Calculated properties

At the r²SCAN level, tetragonal ZnBa2Te2F2 in P-4m2 ([001], [100] shear strain component = +1.12%) shows an εs of 12.1.

At the CAM-B3LYP level, hexagonal NaCaP (sodium calcium phosphide) in P-62m shows a calculated direct band gap of 4.906 eV.

According to r²SCAN, monoclinic Zn2Pb3SeSTe3 in Cm has an arithmetic mean of the Voigt and Reuss shear moduli of 10.91 GPa, a Hill-averaged Young's modulus of 28.35 GPa, a maximum zone-centre phonon frequency ω_max of the modelled cell of 328.0 cm⁻¹, an enthalpy of mixing ΔH_mix from the Cm end members Pb3Zn2S2Te3 and Pb3Zn2Se2Te3 of -3.019 meV atom⁻¹, a ν_VRH of 0.300 and a polycrystalline longitudinal sound velocity of 2.435 km s⁻¹.

In experiments on unstrained Pb0.5Sn0.5Te (alloy, cubic rocksalt, Fm-3m), the highest zone-centre phonon is 29.04 cm⁻¹ (5 K, inelastic neutron scattering). According to HISS, PbSnTe2 in R3m (+1.2% uniaxial strain along [1-100]) (remark: without LO-TO splitting) has a highest-frequency Γ mode without LO–TO splitting of 145 cm⁻¹.

According to HSE, monoclinic Cd3ZnSSe2Te in Cm has a lowest ω_opt(Γ) (< 0 if imaginary) of 35.41 cm⁻¹.

At the GGA-PBEsol level, triclinic Ga2ZnSeSTe2 in P1 shows an electron effective mass m* of 0.14 mₑ.

At the r²SCAN level, monoclinic YIn2ScN4 (yttrium indium scandium nitride) in Pm (remark: without LO-TO splitting) shows a highest-frequency Γ mode without LO–TO splitting of 624 cm⁻¹.

According to vdW-DF-cx, La2PtGa in Amm2 has an average DOS within approximately ±0.2 eV of the Fermi level of 1.082 states/eV per atom and an average Fermi velocity of 2.464 10⁵ m/s.

At the WC level, orthorhombic SrCuH3 (strontium copper hydride) in Cmc2_1 (remark: doubtful: it includes the strain energy of another functional's geometry) shows an E_f of -0.40 eV per atom.

At the PET-MAD-S 1.6 (machine-learned potential) level, tetragonal HfTiAu2 intermetallic in P4mm (biaxially strained by -2.25% in the (001) plane) shows a lowest ω_opt(Γ) (< 0 if imaginary) of 100.3 cm⁻¹.

According to HSE, tetragonal BaCrNiAs2 (barium chromium nickel arsenide) in I-4m2 (at 4 gigapascals) (remark: doubtful) has a calculated energy band gap of 0.00 eV.

As measured, Ba2ScTaO6 (Fm-3m) has a band gap of 4.66 eV (powder, diffuse reflectance). At the DFT-LDA level, double perovskite Ba2ScTaO6 in Fm-3m shows a calculated direct band gap of 3.066 eV.